First-principles data

[HSE06@PBE] ordered Na0.5Li0.5TaO3 (Cmmm): calculated Eg (direct) = 4.618 eV
[HSE06@PBE] gallium(II) sulfide, freestanding sheet: calculated Eg (direct) = 3.628 eV
[HSE] KMnBi (P4/nmm): calculated Eg (direct) = 1.177 eV, largest local magnetic moment (spin contribution) = 4.403 Bohr magnetons [measured: ordered moment 4.5 μB (for Mn, give or take 0.1, at 8.5 K, by neutron diffraction, on a powder)]
[GGA-PBE] MgZnSe2 (P-4m2): calculated Eg (direct) = 1.822 eV